A sheet of gallium(II) sulfide (on the lattice of GaSe) was studied in r2SCAN meta-GGA (remark: without LO-TO splitting), where its highest-frequency Γ mode without LO–TO splitting equals 334 cm-1.
tungsten trisulfide [#74] was studied in optB88-vdW, where its electronic density of states near the Fermi level (within about 0.2 eV) equals 0.549 states/eV per atom.
Within PBE+D3(BJ), 1T-hafnium diselenide (+1.5% biaxial strain in the (0001) plane) is found to have a computed E_g^dir of 1.252 eV. In experiments on unstrained HfSe2 (1T, P-3m1), the smallest direct gap is 2.02 eV (reflectivity).
HfVSi2 [#47] was studied in GGA-PBEsol, where its electronic density of states near the Fermi level (within about 0.2 eV) equals 0.725 states/eV per atom and its mean Fermi speed equals 3.934 10⁵ m/s.
PbCaTiZrO6 [F-43m] was studied in GGA-PBE, where its enthalpy of formation equals -2.75 eV per atom.
Within AM05, anhydrite (calcium sulfate) (-0.8% biaxial strain in the (001) plane) is found to have a computed band gap E_g of 6.26 eV.
Within GGA-PBEsol, TlCs4F5 [#12] (remark: without LO-TO splitting) is found to have a highest-frequency Γ mode without LO–TO splitting of 225 cm-1.
Within GGA-PBE, Ti3ZrSi4 [#47] is found to have an electronic density of states near the Fermi level (within about 0.2 eV) of 0.547 states/eV per atom.
2H-tungsten ditelluride [#194] was studied in PBE0, where its computed E_g^dir equals 2.202 eV.
Within RPBE, Zn2MgSe3 [#44] is found to have a volume of 25.6 A^3/atom.
Within GGA-PBE, Sc3GaC [Pm-3m] is found to have a bulk modulus B_0 of 101 GPa.
Within GGA-PBEsol, Cr2O3 [R-3c] (remark: not the ground state) is found to have a volume of 9.6 A^3/atom. Measurements on it find a volume of 9.62 Å³/atom (diffraction).
Within GGA-PBE, SrRuO3 [I4/mcm] (-2.4% biaxial strain in the (100) plane) is found to have an electronic density of states near the Fermi level (within about 0.2 eV) of 0.517 states/eV per atom, a spin polarization ratio near the Fermi energy of -23.54 %, a largest single-site spin moment (m_max) of 0.895 μB, a strain energy E_s of 13.59 meV atom⁻¹ and an average in-plane normal stress (+ tensile, − compressive) of -7.216 GPa. As measured, unstrained SrRuO3 (Pnma) has an ordered moment of 1.4 μB (for Ru, neutron powder diffraction).
Within GGA-PBEsol, Fe4Co [Fmmm] (+2.25% shear strain between [100] and [010]) is found to have an electronic density of states near the Fermi level (within about 0.2 eV) of 0.996 states/eV per atom, a spin polarization ratio near the Fermi energy of 6.73 %, a largest single-site spin moment (m_max) of 2.384 μB, a strain energy E_s of 1.960 meV atom⁻¹ and a shearing stress of 2.615 GPa.
magnesium germanium nitride [#160] was studied in WC (remark: doubtful: the gap is so narrow that the bands may be crossed or inverted), where its computed E_g^dir equals 0.076 eV. As measured, MgGeN2 (Pna21) has a band gap of 4.28 eV (film, optical transmittance).
A sheet of WVZr2Se8 was studied in GGA-PBEsol (remark: not the ground state), where its mean NN distance equals 2.553 Å, its separation of the outermost nuclei along the surface normal equals 3.325 Å, its unit-cell edge length a equals 7.016 Å, its b-axis lattice constant equals 12.13 Å and its avg. NN distance at the Se site (3 neighbors) equals 2.591 Å.